Simulation summary

Crystal  Space group  System  Method  Result  expt.
Co6MoW  P-6m2, hexagonal  -  PET-OMat-S (machine-learned potential)  arithmetic mean of the Voigt and Reuss shear moduli 132.0 GPa; VRH Young's modulus 335.1 GPa; c11 433.2 GPa; c12 166.8 GPa; c13 129.7 GPa; c33 461.4 GPa  -
CoNiPd  P3m1, trigonal  -  EAM (force field)  arithmetic mean of the Voigt and Reuss shear moduli 55.83 GPa; VRH Young's modulus 150.1 GPa; c11 254.7 GPa; c12 122.7 GPa; c13 104.6 GPa; c33 268.8 GPa  -
AlAs3GaIn  P3m1, trigonal  -  DFT-PBEsol  arithmetic mean of the Voigt and Reuss shear moduli 32.86 GPa; VRH Young's modulus 84.12 GPa; c11 110.7 GPa; c12 45.28 GPa; c13 31.99 GPa; c33 133.5 GPa  -
AlGaInS6Sc  R3, rhombohedral  -  SevenNet-l3i5 (machine-learned potential)  arithmetic mean of the Voigt and Reuss shear moduli 28.74 GPa; VRH Young's modulus 77.32 GPa; c11 130.1 GPa; c12 68.50 GPa; c13 55.47 GPa; c33 130.9 GPa  -
GaN3ScY  P3m1, trigonal  -  PET-MAD-S 1.6 (machine-learned potential)  arithmetic mean of the Voigt and Reuss shear moduli 82.98 GPa; VRH Young's modulus 216.9 GPa; c11 346.4 GPa; c12 135.6 GPa; c13 87.06 GPa; c33 376.3 GPa  -
ClNi3PSn2  R3m, rhombohedral  -  PET-OMat-S (machine-learned potential)  arithmetic mean of the Voigt and Reuss shear moduli 28.20 GPa; VRH Young's modulus 74.43 GPa; c11 99.59 GPa; c12 45.53 GPa; c13 53.21 GPa; c33 120.7 GPa  -
Ir5Re3  Pmm2, orthorhombic  -  MACE-MPA-0 (machine-learned potential)  arithmetic mean of the Voigt and Reuss shear moduli 197.1 GPa; VRH Young's modulus 506.7 GPa  -
L12 GeNi3  -  -  PET-OMat-S (machine-learned potential)  arithmetic mean of the Voigt and Reuss shear moduli 87.68 GPa; VRH Young's modulus 227.9 GPa; c11 275.1 GPa; c12 147.1 GPa; c44 108.3 GPa; Hill-averaged Poisson ratio 0.300  C11 = 263 GPa (L12), C12 = 143 GPa (single crystal), C44 = 103 GPa (L12)
CdS5TeZn5  P3m1, trigonal  -  Stillinger-Weber (force field)  arithmetic mean of the Voigt and Reuss shear moduli 32.10 GPa; VRH Young's modulus 86.87 GPa; c11 166.9 GPa; c12 86.22 GPa; c13 68.91 GPa; c33 122.0 GPa  -
N2Rb  I4/mmm, tetragonal  -  PET-OMAD-S (machine-learned potential)  arithmetic mean of the Voigt and Reuss shear moduli 9.41 GPa; VRH Young's modulus 23.93 GPa; c11 24.20 GPa; c12 15.88 GPa; c13 -1.01 GPa; c33 92.96 GPa  -
rutile-type O2Si  -  -  MACE-MPA-0 (machine-learned potential)  arithmetic mean of the Voigt and Reuss shear moduli 202.3 GPa; VRH Young's modulus 489.5 GPa; c11 410.3 GPa; c12 165.9 GPa; c13 193.1 GPa; c33 682.5 GPa  shear modulus = 220 GPa (stishovite), Young's modulus = 536.16 GPa (stishovite, 298 K, isotropic aggregate average from single-crystal elastic constants), C11 = 453 GPa (stishovite (rutile structure), 298 K), C12 = 211 GPa (stishovite (rutile structure), 298 K), C13 = 203 GPa (stishovite (rutile structure), 298 K), C33 = 776 GPa (stishovite (rutile structure), 298 K)
cubic BaZrO3  Pm-3m  -  revPBE  arithmetic mean of the Voigt and Reuss shear moduli 89.83 GPa; VRH Young's modulus 222.0 GPa; c11 275.9 GPa; c12 71.80 GPa; c44 82.50 GPa  shear modulus = 103 GPa, Young's modulus = 240.5 GPa (polycrystal, 96% dense, 298 K)
TiMoN  R3m  -  SevenNet-0 (machine-learned potential)  arithmetic mean of the Voigt and Reuss shear moduli 115.6 GPa; VRH Young's modulus 302.0 GPa; c11 438.2 GPa; c12 186.5 GPa; c13 153.3 GPa; c33 483.1 GPa  -
SSe5Sn3  P3m1, trigonal  -  SevenNet-0+D3(BJ) (machine-learned potential)  arithmetic mean of the Voigt and Reuss shear moduli 14.10 GPa; VRH Young's modulus 37.88 GPa; c11 87.85 GPa; c12 38.80 GPa; c13 24.09 GPa; c33 42.85 GPa  -
AlC2CdHf4  P-6m2, hexagonal  -  MACE-MPA-0 (machine-learned potential)  arithmetic mean of the Voigt and Reuss shear moduli 74.48 GPa; VRH Young's modulus 186.5 GPa; c11 245.2 GPa; c12 83.20 GPa; c13 66.71 GPa; c33 209.6 GPa  -
zinc-blende MgSe  F-43m  on the lattice of AgSe  SevenNet-0 (machine-learned potential)  arithmetic mean of the Voigt and Reuss shear moduli 18.75 GPa; VRH Young's modulus 49.91 GPa; c11 63.80 GPa; c12 41.70 GPa; c44 26.73 GPa; Hill-averaged Poisson ratio 0.331  -